DFT results

Within r²SCAN+U, Na4FeO5 (space group P-1) is found to have a maximum atomic magnetic moment μ_max of 2.58 μB and an energetic preference for ferromagnetism over the lowest-lying alternative ordering of -13.9 meV per magnetic atom.
ScMn6Ge6 (space group #191) was studied in r2SCAN, where its maximum atomic magnetic moment μ_max equals 2.42 μB, its saturation magnetization equals 0.00 T, its modulus of the electron spin polarization P(EF) equals 0.0 % and its energetic preference for ferromagnetism over the lowest-lying alternative ordering equals -15 meV per magnetic atom. In experiments on it, the ordered moment is 1.94 μB (for Mn, 300 K, neutron powder diffraction).